Simulation summary

crystal & symmetry & system & theory & remark & result & experiment \\
\hline
CaCdF4 & R-3m & +2.25% biaxial strain in the (10-10) plane & GLLB-SC & - & electron band mass 0.70 m_0 & - \\
SnS & Pnma & - & DFT-PBEsol & - & lowest zone-centre optic mode frequency (negative when imaginary) 39.54 cm⁻¹ & - \\
mercuric telluride (HgTe) & F$\bar{4}$3m, no. 216 & - & DFT-PBE & - & average volume per atom 36.9 Å^3/atom & volume 34.01 Å³/atom (diffraction) \\
Ta$_3$Mo$_3$N$_4$ & P4mm, no. 99 & uniaxial strain ∥ [110]: +1% & DFT-PBE & - & lattice constant a 3.057 Å; lattice parameter c 12.62 Å; density 12.49 g/cc; mean nearest-neighbor separation 2.173 Å; shortest bond length from N to its first coordination sphere 2.130 Å; maximum distance from N to its first-shell neighbors 2.269 Å & - \\
Sc2TaNbO8 & P2 & - & DFT-HSE06 & - & calculated bandgap 5.24 eV & - \\
ZrPtSi & F$\bar{4}$3m, no. 216 & - & MACE-MPA-0 (machine-learned potential) & - & formation energy -1.02 eV/atom & - \\
NaPb$_3$ & Pm$\bar{3}$m, no. 221 & - & DFT-PBEsol & - & polycrystalline shear modulus in the Voigt-Reuss-Hill approximation 13.35 GPa; isotropic Young's modulus in the Voigt–Reuss–Hill (VRH) scheme 35.91 GPa; stiffness matrix element C11 50.69 GPa; stiffness matrix element C12 32.72 GPa; stiffness matrix element C44 17.40 GPa; intraband plasma frequency ω$_p$ (isotropic average) 7.316 eV & - \\
Sb$_2$FeGaO$_6$ & R3, no. 146 & ε$_{biax}$ = -3% in the (0001) plane, all other strains zero & DFT-PBEsol & - & electron band mass 4.57 m_0 & - \\
Co9S8 & Fm-3m & +2% biaxial strain in the (001) plane & TPSS & - & density of states N(E) averaged over approximately E$_F$ ± 0.4 eV 0.470 states/eV per atom & - \\
CoNiSi$_4$ & R$\bar{3}$m, no. 166 & uniaxial strain ∥ [0001]: -1.5% & GFN1-xTB (tight binding) & - & average volume per atom 14.1 Å^3/atom & - \\
In$_2$ScAlO$_6$ & P4/mmm, no. 123 & pressurized to 10 GPa & DFT-PBEsol & - & lattice constant a 5.297 Å; lattice parameter c 3.830 Å; density 6.142 g/cc; mean nearest-neighbor separation 1.993 Å; average distance from the In site to its 12 nearest neighbors 2.670 Å & - \\
Rb$_2$Sn$_2$Cl$_3$I$_3$ & Pmmm, no. 47 & - & DFT-r2SCAN & - & calculated bandgap 0.29 eV & - \\
TaOTe & Cmmm & - & SevenNet-0 (machine-learned potential) & doubtful: it relaxed to a cell whose proportions differ from the given one's by over 8%; without LO-TO splitting & top zone-centre optical mode 489 cm⁻¹ & - \\
Ti$_2$NbN$_3$ & P$\bar{3}$m1, no. 164 & (0001) in-plane biaxial strain of +1.2% & SevenNet-0 (machine-learned potential) & - & energy relative to the unstrained structure 2.654 meV/atom; ⟨σ$_∥$⟩ (tension positive) 3.391 GPa & - \\
TaNbSe$_5$ & Pm, no. 6 & - & PET-OMAD-S (machine-learned potential) & - & average volume per atom 30.1 Å^3/atom & - \\
h-BN & P63/mmc & +1.2% uniaxial strain along [1-100] & GW (G0W0@PBE) & - & calculated minimum direct band gap 5.051 eV & BN (hexagonal (h-BN), P63/mmc): smallest direct gap 6.45 eV (film, doped, 300 K, photocurrent excitation spectroscopy) \\